Calculated properties

Cd2SeTe2Zn [Cmc21], N interstitial (N_i) by r²SCAN+rVV10 → binding energy for single-N insertion -3.12 eV, lattice volume expansion due to a single nitrogen interstitial 11.9 Å³, N-induced change in net cell magnetic moment (one atom added) 1 μB
Dy6O36Pr17Sc [P1] by hybrid DFT (HSE06) (remark: 4f levels left out) → calculated band gap 5.35 eV
AsLiSr [Pnma], (210) surface plane by DFT (r2SCAN) → E_surf 0.71 J/m^2
MgHg3Te4 [P-43m], interstitial Hg by a hydrogen-like model (on r²SCAN+rVV10's band mass) (remark: a hydrogen-like estimate) → depth of the defect donor level below the conduction band edge (DD-RSH-CAM functional) 0.00 eV, DD-RSH-CAM energy separation between the deepest defect level and the nearer of the VBM and CBM 0.01 eV
Ba4In2Se5Te2 [P4/mbm], Rb atom occupying a Ba lattice site (Rb_Ba) by r²SCAN+rVV10, against HSE06's band edges → acceptor ionization energy ΔEA from the valence band edge 0.47 eV, deepest defect level measured from the nearest band edge 0.47 eV
BCo4La [P6/mmm], (10-12) surface plane by DFT (r2SCAN) → E_surf 1.80 J/m^2
CaS3O10 [P21/c] by hybrid DFT (HSE06) → calculated smallest valence-to-conduction band separation at the same k-point 7.28 eV
half-Heusler RhSnTa, (331) surface plane by DFT (r2SCAN) (remark: may be polar) → E_surf 2.30 J/m^2
Ruddlesden-Popper Ba2O4Zr, (001) surface plane by the study of adsorption in HSE06+D4 (starting from r²SCAN's structures) → F adsorption energy (HSE06+D4) 0.742 eV
O5SrV2 [Pmmn] by r²SCAN+U → heat of formation -2.81 eV per atom
cristobalite-type BO4P by derived from HSE06, and from the study of self-trapping (r²SCAN, with the carrier's self-interaction removed), with any spin-orbit correction → calculated energy gap, corrected for any spin-orbit coupling, minus the depth of the self-trapped hole (STH) state measured from the VBM 6.98 eV
Mg7MnSc16O32 [P-43m] by r²SCAN0 → heat of formation -3.61 eV per atom
BaO6RuTe [P312] by DFT (r2SCAN) → volumetric mass density 5.53 g cm⁻³, energy relative to competing phases -12 meV per atom, atomisation energy per atom 4.78 eV per atom
Bi3InSe6 [Pm] by r²SCAN+rVV10 → G 18 GPa, Young's modulus E 46 GPa
GeAs2Te4 [R-3m], As on Ge's site by a hydrogen-like model (on r²SCAN+rVV10's band mass) (remark: a hydrogen-like estimate) → depth of the defect donor level below the conduction band edge (DD-RSH-CAM functional) 0.00 eV, DD-RSH-CAM energy separation between the deepest defect level and the nearer of the VBM and CBM 0.00 eV
Si2TaZr3 [Fmm2] by DFT (r2SCAN) → volumetric mass density 7.70 g cm⁻³, energy relative to competing phases 45 meV per atom, atomisation energy per atom 6.47 eV per atom, electronic DOS g(EF) 0.41 per eV per atom
Ag3Se4Te [Cmmm] by r²SCAN+rVV10 → net magnetic moment μ 0.00 μB per atom
HgMgSSe [R3m], O interstitial (O_i) by the study of a defect in DD-RSH-CAM (with r²SCAN+rVV10's lattice and size correction) → DD-RSH-CAM acceptor transition level of the defect relative to the valence band maximum 1.41 eV, DD-RSH-CAM energy separation between the deepest defect level and the nearer of the VBM and CBM 0.31 eV
Y4AlSe3 [Pm-3m] by r²SCAN+rVV10 → heat of formation -1.66 eV per atom
Ba16CaMn7I48 [P-1] by r²SCAN+U+rVV10 → G 9 GPa, Young's modulus E 24 GPa
AlAsSeZn [R3m], As-on-Se antisite defect (As_Se) by the study of a defect (r²SCAN, against HSE06's band edges) → defect formation energy at mid-gap under the most favorable growth conditions 0.03 eV
Li2BaTe2 [P-3m1] by DFT (r2SCAN) → G 18 GPa, Young's modulus E 44 GPa
Al2OsPd [P4/mmm], (110) surface plane by DFT (r2SCAN) → E_surf 2.10 J/m^2
HgS4SiSr [Ama2] by an estimate of Ce³⁺'s light (PBEsol ΔSCF and a learned potential's force constants) → estimated Ce³⁺ Stokes shift 0.33 eV, estimated FWHM of each of the two Ce³⁺ emission bands at 300 K 224 meV